[SG4] ZrGeSSe3 (Cmc21) (remark: doubtful: it includes the strain energy of another functional's geometry): enthalpy of formation = -0.83 eV atom⁻¹
[r²SCAN] Ag4AlGa3S8 (C2): enthalpy of formation = -0.71 eV atom⁻¹
[N12] hexagonal CaRuO₃ (No. 182): enthalpy of formation = -1.77 eV atom⁻¹
[r2SCAN+SOC] tetragonal Sc₄TiIr₅ (No. 123) (remark: doubtful: it includes the strain energy of another functional's geometry): enthalpy of formation = -1.07 eV atom⁻¹
[PBEsol] monoclinic ZrTi₃MoC₄ (No. 8): enthalpy of formation = -0.73 eV atom⁻¹
[r²SCAN] Ti6VRh5 (Cmmm): enthalpy of formation = -0.74 eV atom⁻¹
[BEEF-vdW] tetragonal PtIn₅ (No. 140) (remark: doubtful: it includes the strain energy of another functional's geometry): enthalpy of formation = -0.13 eV atom⁻¹
[PET-OMAD-S (machine-learned potential)] tetragonal TiIn₃ (No. 139): enthalpy of formation = -0.11 eV atom⁻¹
[r2SCAN+D3(BJ)] monoclinic Zn₂In₄SeS₇ (No. 6) (remark: doubtful: it includes the strain energy of another functional's geometry): enthalpy of formation = -0.79 eV atom⁻¹
[r2SCAN+D3(BJ)] monoclinic SiSe₂ (No. 14): enthalpy of formation = -0.50 eV atom⁻¹ [lab value: SiSe2 (Ibam): formation enthalpy = -180 kJ/mol (298 K, thermochemical tables)]
[MACE-MPA-0 (machine-learned potential)] trigonal Ba₃SrTaNbO₉ (No. 156): enthalpy of formation = -3.06 eV atom⁻¹
[PET-OMat-S (machine-learned potential)] orthorhombic Ni₃Fe₄Cu (No. 65): enthalpy of formation = -0.01 eV atom⁻¹
[HSE06] CuAu-ordered CuInS2 (P-4m2): enthalpy of formation = -0.64 eV atom⁻¹ [lab value: CuInS2 (I-42d): formation enthalpy = -222 kJ/mol (give or take 0.034, from 902 to 1,110 K, by Knudsen-cell mass spectrometry)]
[HSE06] orthorhombic Ag₃SF₂ (No. 71) (remark: doubtful: it includes the strain energy of another functional's geometry): enthalpy of formation = -0.72 eV atom⁻¹
[HSE06] cubic Ti₄Au₄Al₃Tl (No. 215): enthalpy of formation = -0.36 eV atom⁻¹
[PBEsol] tetragonal LaNiAgSi₂ (No. 129): enthalpy of formation = -0.71 eV atom⁻¹